Calculated properties

Within MACE-MPA-0+D3(BJ) (machine-learned potential), GeTi₂O₆ [#5] is found to have a shear modulus (Hill average) of 16.33 GPa and a Young's modulus (Hill average) of 35.29 GPa.
PbSnO₃ (lead tin oxide) [#221] (in the PbTiO₃ lattice) was studied in DFT (PBEsol), where its shear modulus (Hill average) equals 117.5 GPa, its Young's modulus (Hill average) equals 308.1 GPa, its elastic constant C11 equals 486.1 GPa, its elastic constant C12 equals 164.9 GPa and its elastic constant C44 equals 95.13 GPa.
Within PET-OMat-S (machine-learned potential), KNaGe₇ (potassium sodium germanide) [#156] is found to have a shear modulus (Hill average) of 12.26 GPa, a Young's modulus (Hill average) of 33.20 GPa, an elastic constant C11 of 54.60 GPa, an elastic constant C12 of 30.82 GPa, an elastic constant C13 of 29.83 GPa and an elastic constant C33 of 51.40 GPa.
Within PET-OMat-S (machine-learned potential), RbNiFeAs2 [I-4m2] is found to have a shear modulus (Hill average) of 23.61 GPa, a Young's modulus (Hill average) of 58.93 GPa, an elastic constant C11 of 83.93 GPa, an elastic constant C12 of 25.00 GPa, an elastic constant C13 of 26.57 GPa and an elastic constant C33 of 43.54 GPa.
Within PET-MAD-S 1.6 (machine-learned potential), HfZrN2 [P4/mmm] is found to have a shear modulus (Hill average) of 129.3 GPa, a Young's modulus (Hill average) of 323.9 GPa, an elastic constant C11 of 379.8 GPa, an elastic constant C12 of 199.1 GPa, an elastic constant C13 of 75.80 GPa and an elastic constant C33 of 504.4 GPa.
wurtzite HgTe (in the CdTe lattice) was studied in BLYP, where its shear modulus (Hill average) equals 10.95 GPa, its Young's modulus (Hill average) equals 29.81 GPa, its elastic constant C33 equals 64.45 GPa, its elastic constant C44 equals 9.98 GPa, its transverse speed of sound in a polycrystal equals 1.249 km/s and its elastic Debye temperature equals 123.7 K. Experimentally, unstrained HgTe (F-43m) has a shear modulus of 14.7 GPa and a Young's modulus of 39.4 GPa (290 K, Hill average from single-crystal stiffnesses). Experimentally, unstrained HgTe (zinc blende, F-43m) has a Debye temperature of 142 K (from elastic constants).
Within PET-OMat-S (machine-learned potential), ordered Sn₀.₂Ge₀.₈S [#160] is found to have a shear modulus (Hill average) of 21.66 GPa, a Young's modulus (Hill average) of 54.19 GPa, an elastic constant C11 of 83.28 GPa, an elastic constant C12 of 23.91 GPa, an elastic constant C13 of 27.98 GPa and an elastic constant C33 of 33.50 GPa.
ZrSiC₂ [#156] was studied in PET-MAD-S 1.6 (machine-learned potential), where its shear modulus (Hill average) equals 70.48 GPa, its Young's modulus (Hill average) equals 185.0 GPa, its elastic constant C11 equals 300.2 GPa, its elastic constant C12 equals 81.99 GPa, its elastic constant C13 equals 86.90 GPa and its elastic constant C33 equals 377.7 GPa.